When the (001) surface of Hf4ON (P2/m) is calculated with r2SCAN+rVV10, the surface energy is 2.16 J/m2.

We ran the study of a defect in DD-RSH-CAM (with r2SCAN's lattice and size correction) on Pᵢ in MgCdSi₂As₄ (I4̄) and found that its DD-RSH-CAM donor ionization energy is 1.13 eV, its DD-RSH-CAM acceptor ionisation energy of the defect, measured from the valence band edge is 1.02 eV and its depth of the deepest CTL from the closest band edge (DD-RSH-CAM functional) is 0.92 eV.

We ran HSE06 on Zn₂TeS (Cm) and found that its calculated energy gap is 2.16 eV. As measured, ZnS0.5Te0.5 (alloy) has a band gap of 2.36 eV.

When Zr₁₅RhSi₁₆ (C2) is calculated with r2SCAN, the volumetric mass density is 5.71 g/cm^3, the energy relative to competing phases is 62 meV per atom, the E_coh is 6.08 eV per atom and the electronic density of states at the Fermi level N(E_F) is 0.37 per eV per atom.

We ran r2SCAN+rVV10 on Mn2Pd5Au5 (C2/m) and found that its bulk modulus B_0 is 170 GPa.

When Mg on Sc's site in Y3ScO6 (Ia-3) is calculated with the study of a defect (r2SCAN, against HSE06's band edges, with one trapped carrier's self-interaction removed), the defect formation energy at mid-gap under the most favorable growth conditions is 0.40 eV.

We ran r2SCAN on a Ba₂Nb₅O₉(0 0 1) slab (P4/mmm) (remark: on the BaO side of (001), N next to Ba, H to Ba and O) and found that its r2SCAN E_act for NH₃_ads dissociation is 0.42 eV and its r2SCAN transition-state energy for NH₃ dissociation is -0.142 eV.

We ran r2SCAN on Oᵢ in Sc₂Zr₃N₄ (P3̄m1) (remark: with one N atom pushed out of its site) and found that its V(host + one O atom) − V(host) is -1.9 Å³.

When V_O⁰ in BaNi₂(AsO₄)₂ (R3̄) is calculated with r2SCAN, the total magnetic moment change ΔM upon vacancy formation is 0.00 μB.

When CrSBr (Pmmn) is calculated with r2SCAN+rVV10, the calculated E_g^dir is 0.91 eV. In experiments on it, the optical gap is 1.34 eV (295 K, exciton resonance from polarised reflectance).

When ZnGa(HPO₄)(PO₄)·2H₂O (P2₁) (no spin) is calculated with r2SCAN+rVV10, the volumetric mass density is 3.26 g/cm^3 and the E_coh is 4.55 eV per atom.

We ran r2SCAN on a Nb₄MoSn₂Si(1 0 0) slab (I4/mcm) and found that its vacuum work function is 4.27 eV.

We ran r2SCAN+rVV10 on In₅Bi₃ (I4/mcm) and found that its G is 7 GPa and its elastic modulus is 20 GPa.

When Cd₃BeSe₄ (I4̄2m) is calculated with r2SCAN, the electronic contribution to the dielectric constant from r2SCAN is 6.34.

When a FePdSb₆(0 1 0) slab (C2/m) (no spin) is calculated with r2SCAN, the surface energy is 0.79 J/m2.

We ran r2SCAN+rVV10 on a Bi₄Te₅S(1 0 0) slab (C2/m) and found that its VBM depth below vacuum is 5.60 eV.

When CaLa₈Sc₇O₂₄ (P1̄) is calculated with PBEsol, the formation enthalpy is -3.49 eV per atom.

We ran r2SCAN+D4 on NbSe₃ (P2₁/m) and found that its net spin moment is 0.00 μB/atom.

When Sc₃MgC (Pm3̄m) is calculated with LDA, the formation enthalpy is -0.34 eV per atom.

We ran r2SCAN on Zr10Hg3Sb3 (P-62m) and found that its net spin moment is 0.00 μB/atom.

We ran r2SCAN on Bᵢ in Ta₂S (Pbcm) and found that its binding energy for single-B insertion is -0.70 eV, its V(host + one B atom) − V(host) is 6.8 Å³ and its net cell magnetic moment change ΔM for one added B atom is 0.00 μB.

When Caᵢ in stannite-type Cu₂HgSnSe₄ is calculated with the study of a defect (r2SCAN, against HSE06's band edges), the defect formation energy at mid-gap under the most favorable growth conditions is 1.93 eV and the formation energy of the interstitial with the Fermi level at midgap, referenced to the pure element is -2.19 eV.

When a Pb₁₆Tm₇LuSb₈O₄₈(1 1 1̄) slab (C2) is calculated with r2SCAN, the surface energy is 0.84 J/m2.

When Zr₂RuGa₃ (P6₃/mmc) is calculated with r2SCAN, the net spin moment is 0.12 μB/atom.

We ran HSE06 on GdYGa₂O₆ (Pmc2₁) and found that its calculated energy gap is 5.76 eV.

We ran vdW-DF-cx on a TaTe₅(0 2 1) slab (Cmcm) and found that its surface energy is 0.26 J/m2.

When Ho₄RhGa₁₂ (Im3̄m) is calculated with r2SCAN, the volumetric mass density is 8.61 g/cm^3, the energy relative to competing phases is 0 meV per atom and the electronic density of states at the Fermi level N(E_F) is 0.27 per eV per atom.

When NaSn2Te3 (C2/m) is calculated with r2SCAN+rVV10, the net spin moment is 0.00 μB/atom.

We ran r2SCAN+rVV10 on AuSn₃ (I4̄2m) and found that its volumetric mass density is 9.41 g/cm^3, its energy relative to competing phases is 95 meV per atom, its E_coh is 3.54 eV per atom and its electronic density of states at the Fermi level N(E_F) is 0.40 per eV per atom.

We ran r2SCAN on Fe₅Ni₆Ge (Immm) and found that its volumetric mass density is 8.62 g/cm^3, its energy relative to competing phases is 21 meV per atom, its E_coh is 4.70 eV per atom and its electronic density of states at the Fermi level N(E_F) is 0.52 per eV per atom.

When Sc₂TeS₂ (Immm) is calculated with the study of doping limits (r2SCAN+rVV10, against HSE06's band edges), the n-type doping limit below the CBM is -0.24 eV, the Fermi-level limit for hole doping, measured upward from the top of the valence band is 0.40 eV and the lower of the n-type and p-type doping limits is -0.24 eV.

When β-NaFeO2-type MgSnN₂ is calculated with r2SCANh, the calculated energy gap is 2.26 eV. When MgSnN2 (alloy, Fm-3m) is measured, the band gap is 2.3 eV.